Simulation summary

r2SCAN, of the electrons alone, at long wavelengths predicts that TlAgHfTe3 [P21/m, no. 11] has an optical index n of 3.418 and an optical birefringence of 0.611.

r2SCAN, of the electrons alone, at long wavelengths gives Pb7GeS8 [P213, no. 198] an optical index n of 3.331 and an optical birefringence of 0.000.

r2SCAN, of the electrons alone, at long wavelengths gives NbO(AsO4) [P4/n, no. 85] an optical index n of 2.018 and an optical birefringence of 0.057.

r2SCAN, of the electrons alone, at long wavelengths gives Ba2MgF6 [Fm-3m, no. 225] an optical index n of 1.550 and an optical birefringence of 0.000.

r2SCAN, of the electrons alone, at long wavelengths predicts that holmium scandium oxide [Pnma, no. 62] has an optical index n of 2.085 and an optical birefringence of 0.056.

r2SCAN, of the electrons alone, at long wavelengths gives SrLaAlO4 [I4mm] an optical index n of 2.002 and an optical birefringence of 0.016. When SrLaAlO4 (alloy, I4/mmm) is measured, the refractive index is 1.9754 (in the basal plane, ellipsometry at 488 nm).

r2SCAN, of the electrons alone, at long wavelengths gives Li3TlCl6 [C2/m, no. 12] an optical index n of 1.832 and an optical birefringence of 0.118.

r2SCAN, of the electrons alone, at long wavelengths predicts that InHfNbN4 [Ima2] has an optical index n of 2.920 and an optical birefringence of 0.156.

r2SCAN, of the electrons alone, at long wavelengths gives Li3PS4 [R3m] an optical index n of 2.106 and an optical birefringence of 0.001.

r2SCAN, of the electrons alone predicts that CsSbS2 [C2/c] has an optical index n of 2.082.

r2SCAN, of the electrons alone, at long wavelengths gives CsTiF5 [P4/m, no. 83] an optical index n of 1.489 and an optical birefringence of 0.010.

r2SCAN, of the electrons alone, at long wavelengths predicts that LaScO3 [Imma] has an optical index n of 2.161 and an optical birefringence of 0.079. Experimentally, LaScO3 (Pnma) has a refractive index of 2.15 (film, ellipsometry at 400 nm).